DFT results

PBE predicts that CdZrH6 (space group R-3m, #166) has a DOS within ~0.2 eV of EF of 0.168 states/eV per atom.

PBE+D3(BJ) predicts that MgSnO2 (space group Pm, #6) has a K0 of 39 GPa.

PBE gives Cr5Te8 (space group P-3m1) (at 0.5 GPa) a volume of 25.1 Å³ per atom.

PBE predicts that high quartz (silica) (+0.5% uniaxial strain along [0001]) has an energy relative to the unstrained structure of 0.101 meV per atom and a uniaxial tensile stress (negative in compression) of 0.494 GPa.

PBEsol gives perovskite-type RbNbO3 (space group Amm2) (+2% biaxial strain in the (001) plane) an energy relative to the unstrained structure of 9.887 meV per atom and a mean in-plane stress σ∥ (positive = tensile) of 5.940 GPa.

r2SCAN gives Ag3Fe (space group Fm-3m, #225) a calculated bandgap energy of 0.00 eV.

PBE predicts that ordered Mg0.5Cd0.5Se (space group R3m, #160) (-0.5% biaxial strain in the (10-10) plane) has a calculated min. direct gap of 1.258 eV.

PBE gives cubic CaTiO3 (space group Pm-3m) a K0 of 176 GPa. In experiments on CaTiO3 (Pnma), the bulk modulus is 176 GPa.

PBE gives Hg2CdTe3 (space group C2, #5) (-1.2% biaxial strain in the (001) plane) a volume of 33.2 Å³ per atom.

r2SCAN predicts that gupeiite (triiron silicide) (at 5 GPa) has a DOS within ~0.2 eV of EF of 0.693 states/eV per atom, a ⟨vF⟩ of 4.217 10⁵ m/s, a spin polarisation of the electronic states near the Fermi level of -38.90 % and a highest spin moment of any atom of 2.629 μB. Experimentally, Fe3Si (DO3 ordered, Fm-3m) at ambient pressure has an ordered moment of 1.35 μB (for Fe, polarized neutron diffraction).

PET-OMAD-S (machine-learned potential) gives YSc3InN5 (space group Cm, #8) a lowest q = 0 optical phonon frequency ν_opt (minus sign if imaginary) of 114.5 cm^-1.

MACE-MPA-0 (machine-learned potential) gives HfRu2IrO8 (space group C2/m, #12) (+1.2% uniaxial strain along [100]) a volume of 11.5 Å³ per atom.

r2SCAN gives a sheet of CoCl2 (+2.4% biaxial strain in its plane) a highest spin moment of any atom of 2.620 μB, an energy relative to the unstrained structure of 7.552 meV per atom and an average in-plane stress σ2D (+ tensile, − compressive) of 1.325 N/m.

PBE gives wurtzite indium antimonide (space group P63mc, #186) a volume of 36.1 Å³ per atom. Experimentally, InSb (F-43m) has a volume of 33.98 Å³/atom (diffraction).

PW91 gives In6P3As2Sb (space group P3m1) (-1.5% biaxial strain in the (0001) plane, other dimensions held) an energy relative to the unstrained structure of 5.278 meV per atom and a mean in-plane stress σ∥ (positive = tensile) of -2.021 GPa.

PET-MAD-S 1.6 (machine-learned potential) predicts that Cd2Zn3S4Se (space group R3m, #160) (at 0.5 GPa) has a volume of 22.3 Å³ per atom.